DFT results

Sr4HfO6 (space group R-3c) / SevenNet-0 (machine-learned potential) / formation energy -3.01 eV atom⁻¹
Na2TaNbO6 (space group R-3) / TPSS (remark: doubtful: it includes the strain energy of another functional's geometry) / formation energy -2.52 eV atom⁻¹
InAlO3 (space group R3c) / r2SCAN+D4 (remark: doubtful: it includes the strain energy of another functional's geometry) / formation energy -2.61 eV atom⁻¹
ZnCdSSe (space group P3m1) / r2SCAN+D3(BJ) (remark: doubtful: it includes the strain energy of another functional's geometry) / formation energy -0.80 eV atom⁻¹
Al₂FeCa₃Si₃ (space group P6₃/mmc) / DFT-PBE / formation energy -0.30 eV atom⁻¹
Sn₄SSe₂Te (space group Pm) / PET-OMat-S (machine-learned potential) (remark: doubtful: it includes the strain energy of another functional's geometry) / formation energy -0.38 eV atom⁻¹
In₂TeSe (space group R3m) / PBE+D3 / formation energy -0.45 eV atom⁻¹
VTa₃O₁₀ (space group P4mm) / DFT-PBEsol / formation energy -2.59 eV atom⁻¹
Zn₅S₃Se₂ (space group I4̄m2) / DFT-PBEsol / formation energy -0.76 eV atom⁻¹
MnTiCa₂O₆ (space group P4/mmm) / DFT (LDA) (remark: not the ground state) / formation energy -3.06 eV atom⁻¹
CdCaI₄ (space group C2/m) / DFT-r2SCAN (remark: doubtful: it includes the strain energy of another functional's geometry) / formation energy -1.43 eV atom⁻¹
orthorhombic ZrSrO₃ (space group Pnma) / SevenNet-l3i5 (machine-learned potential) / formation energy -3.25 eV atom⁻¹ [experimental value: formation enthalpy -1767.3 kJ/mol (298 K)]
NiAlCo (space group P3m1) / MACE-MPA-0 (machine-learned potential) / formation energy -0.16 eV atom⁻¹
Pb3HfTi2O9 (space group P-3m1) / optB86b-vdW (remark: doubtful: it includes the strain energy of another functional's geometry) / formation energy -2.62 eV atom⁻¹
SnMg₂SiO₆ (space group R3) / DFT-r2SCAN / formation energy -2.64 eV atom⁻¹
Sn₃VS₄Se₄ (space group P3̄m1) / DFT (LDA) (remark: doubtful: it includes the strain energy of another functional's geometry) / formation energy -0.47 eV atom⁻¹
Pt₃TiSi₄ (space group Pm) / DFT-PBEsol (remark: doubtful: it includes the strain energy of another functional's geometry) / formation energy -0.68 eV atom⁻¹
orthorhombic MoGe₂ / rSCAN (remark: doubtful: it includes the strain energy of another functional's geometry) / formation energy -0.17 eV atom⁻¹
Sn₃Hf₃N₈ (space group P6̄) / DFT-PBE / formation energy -0.54 eV atom⁻¹
Sn3Ge2Si (space group P3m1) / DFT (LDA) / formation energy 0.12 eV atom⁻¹
IrCuBaAs₂ (space group I4̄m2) / SevenNet-l3i5 (machine-learned potential) / formation energy -0.57 eV atom⁻¹
AlFeCo₂ (space group Cmmm), Cmmm order with 67% unlike pairs / DFT-PBE (remark: doubtful: it includes the strain energy of another functional's geometry) / formation energy -0.33 eV atom⁻¹ [experimental value: AlFeCo2 (alloy, Pm-3m): formation enthalpy -90 kJ/mol, or -0.2332 eV/atom (298 K, high-temperature direct synthesis calorimetry)]
MnZrO3 (space group R-3) / MS2 (remark: doubtful: it includes the strain energy of another functional's geometry) / formation energy -2.79 eV atom⁻¹
Ni₂Sr₃O₅ (space group Cm) / PBE+U / formation energy -2.22 eV atom⁻¹